Calculated properties

[DFT (PBE)] Ni (Fm-3m): volume per atom = 10.8 Å3/atom; vs measured: volume 10.94 Å³/atom (diffraction)
[WC] rhombohedral ZnSiPAs (R3m) (remark: doubtful: it includes the strain energy of another functional's geometry): heat of formation = -0.08 eV/atom
[AM05] trigonal Re₇W₃ (P3m1) (remark: doubtful: it includes the strain energy of another functional's geometry): heat of formation = 0.17 eV/atom
[EAM (force field)] tetragonal Al₂Mo (P4/mmm), +0.75% biaxial strain parallel to (001): E_strained − E_unstrained = 0.687 meV atom⁻¹, average in-plane stress (tensile positive) = 0.665 GPa
[SevenNet-0 (machine-learned potential)] trigonal ZnMgSbI (P3m1) (remark: doubtful: it relaxed to a cell whose proportions differ from the given one's by over 8%): volume per atom = 34.9 Å3/atom
[r²SCAN+rVV10] monoclinic Mo₂Re₂SeTe₇ (Pm): average DOS within approximately ±0.4 eV of the Fermi level = 0.406 states/eV per atom
[PBE+D3] CaGa4O7 (C2/c), +2% biaxial strain in the (001) plane: conduction-band effective mass = 0.35 mₑ
[PET-OMAD-S (machine-learned potential)] monoclinic WGeSi (Pm): incompressibility = 201 GPa
[DFT (PBE)] trigonal HfWCrN₃ (P3m1) (remark: not the ground state; doubtful: the run may have ended in a false, metastable or unconverged electronic or spin state): magnetic moment = 0.01 μ_B/atom
[HSE06@PBE] WSSe, 2D sheet, in-plane εxx = εyy = +3.2%: computed band-gap energy = 1.55 eV
[optB86b-vdW] monoclinic NiPtMnCo₂Al₅ (Pm): average DOS within approximately ±0.2 eV of the Fermi level = 0.482 states/eV per atom, spin polarization ratio near the Fermi energy = -7.14 %, largest local spin magnetic moment μ_spin = 1.084 μ_B
[PET-OMat-S (machine-learned potential)] cubic MgOsYLu (F-43m), uniaxial strain ε = +0.8% along [110]: volume per atom = 21.6 Å3/atom
[DFT (PBE)] CsNaI2 (P-3m1), on the lattice of CsInI2: minimum optical phonon frequency ω_min at the Γ point (imaginary modes negative) = 31.49 cm⁻¹, average high-frequency dielectric constant = 2.860, n∞ (orientational average) = 1.691, optical anisotropy Δn (ne − no) = 0.021
[DFT (PBE)] L12 MnNi3 (Pm-3m): volume per atom = 11.3 Å3/atom; vs measured: volume 11.60 Å³/atom (diffraction)
[DFT (PBEsol)] rhombohedral YAgSTe (R3m): hole effective mass (harmonic mean over directions) = 0.234 mₑ
[r2SCAN meta-GGA] tetragonal PbTiO3 (P4mm): computed minimum direct energy gap = 2.851 eV